First-principles data

beta-CrO₄P
functional: r²SCAN+U
maximum magnetic moment on an individual atom: 2.41 μB
magnetization: 0.00 T
FM stabilisation energy against the most favourable competing order: -7 meV per magnetic atom
measured: ordered moment 2.55 μB (for Cr, give or take 0.1, at 5 K, by neutron diffraction, on a powder)

AlO₈RbSi₃ (space group No. 9)
functional: r2SCAN meta-GGA
mass density: 2.50 g/cm³
energy relative to competing phases: 27 meV per atom
cohesive energy: 6.18 eV per atom
measured: AlO8RbSi3 (Rb-feldspar, C2/m): density 2.93 g/cm³

BeHf₅Te₂ (space group No. 140), no spin
functional: r²SCAN+rVV10
heat of formation: -0.45 eV per atom

Br₃Fe (space group No. 167)
functional: r²SCAN+rVV10
maximum magnetic moment on an individual atom: 3.81 μB
magnetization: 0.00 T
FM stabilisation energy against the most favourable competing order: -173 meV per magnetic atom
measured: Br3Fe (R-3): ordered moment 4.9 μB (single crystal, for Fe, 4.8 K, single-crystal neutron diffraction)

ClNa (space group No. 2)
functional: r2SCAN meta-GGA
mass density: 1.39 g/cm³
cohesive energy: 3.19 eV per atom
measured: ClNa (Fm-3m): cohesive energy 153 kcal/mol; ClNa (halite, Fm-3m): density 2.165 g/cm³ (298 K)

B₂CaS₄ (space group No. 82)
functional: r2SCAN meta-GGA
mass density: 2.52 g/cm³
energy relative to competing phases: 62 meV per atom

CCs₂P₂ (space group No. 12)
functional: r2SCAN meta-GGA
heat of formation: -0.29 eV per atom

Li₂O (space group No. 63)
functional: r2SCAN meta-GGA
mass density: 1.96 g/cm³
energy relative to competing phases: 56 meV per atom
cohesive energy: 3.92 eV per atom
measured: Li2O (CaF2 type, Fm-3m): density 2.013 g/cm³; Li2O (Fm-3m): cohesive energy 279.5 kcal/mol (atomization energy per formula unit)

NaPrPt2 (space group Fm-3m)
functional: r2SCAN meta-GGA
mean atomic volume: 21.1 Å³/atom

CoF₄Rb (space group No. 123)
functional: r²SCAN+U fit to orders
width of the magnon spectrum from mapping the energies of magnetic orders onto a spin model: 69 meV
Curie–Weiss temperature ΘCW from exchange parameters fitted to magnetic orderings: -561 K
magnon velocity from energy mapping: 27.8 km s⁻¹
MFA antiferromagnetic transition temperature T_N by energy-mapping analysis: 530 K

F₈PtRh (space group No. 5)
functional: r2SCAN meta-GGA
heat of formation: -1.54 eV per atom

Pt₂Rb₃S₁₀Sc₃ (space group No. 8)
functional: r²SCAN+rVV10
heat of formation: -1.48 eV per atom

ThTi2N4 (space group P21)
functional: r2SCAN meta-GGA
magnetic moment per atom: 0.00 μ_B/atom

TlCl (space group Pm-3m)
functional: DD-RSH-CAM with spin-orbit coupling
calculated DD-RSH-CAM Eg(min. direct) − Eg(fundamental): 0.27 eV

Ti8C5 (space group R-3m)
functional: r2SCAN meta-GGA
mass density: 4.58 g/cm³
energy relative to competing phases: 21 meV per atom
cohesive energy: 6.66 eV per atom
D(EF): 0.34 per eV per atom

BaI₈ (space group No. 10)
functional: DFT (PBE)
heat of formation: -0.57 eV per atom

CeO₆Ta₂ (space group No. 2)
functional: DFT (PBE)
magnetic moment per atom: 0.11 μ_B/atom

FeMgO₂ (space group No. 2)
functional: r²SCAN+U
magnetic moment per atom: 0.50 μ_B/atom

Al₂BrClO₂ (space group No. 6)
functional: r²SCAN+rVV10
magnetic moment per atom: 0.00 μ_B/atom

BNi₂ (space group No. 140)
functional: DFT (PBE)
shear modulus μ: 101 GPa
Young's modulus: 268 GPa

La3Co11Si4 (space group P-62m)
functional: DFT (PBE)
heat of formation: -0.37 eV per atom

VFe3GeTe2 (space group P63/mmc)
functional: r²SCAN+rVV10
heat of formation: -0.14 eV per atom

IrLa₂Si (space group No. 31)
functional: DFT (PBE)
mass density: 8.18 g/cm³
energy relative to competing phases: 57 meV per atom
cohesive energy: 5.82 eV per atom
D(EF): 0.93 per eV per atom

CrF₄Ni (space group No. 65)
functional: r²SCAN+U
mean atomic volume: 12.2 Å³/atom

La₂MnS₅Sr (space group No. 140)
functional: r2SCAN meta-GGA
maximum magnetic moment on an individual atom: 3.96 μB
magnetization: 0.00 T
FM stabilisation energy against the most favourable competing order: -28.4 meV per magnetic atom

Ba2Bi2O5 (space group C2/m)
functional: r2SCAN meta-GGA
mass density: 6.81 g/cm³
energy relative to competing phases: 125 meV per atom
cohesive energy: 4.48 eV per atom

Lu2CI2 (space group P3m1)
functional: r²SCAN+rVV10
mean atomic volume: 25.1 Å³/atom

CrCs₂F₆Rb (space group No. 225)
functional: r2SCAN meta-GGA
maximum magnetic moment on an individual atom: 2.40 μB
magnetization: 0.18 T
FM stabilisation energy against the most favourable competing order: 0.0 meV per magnetic atom

Eu2MgF6 (space group P-3)
functional: r²SCAN+U, with Eu²⁺ and U = 5 eV
lowest empty 4f level in r2SCAN+U: 15.2 eV
r2SCAN+U energy of the highest occupied 4f state: 4.2 eV

SnGe2Se6 (space group Fdd2)
functional: HSEsol
mean atomic volume: 30.3 Å³/atom

B₂H₇K (space group No. 19)
functional: DD-r²SCANH
calculated band gap: 10.49 eV

Th3O4NH (space group P3m1)
functional: r2SCAN meta-GGA
shear modulus μ: 85 GPa
Young's modulus: 221 GPa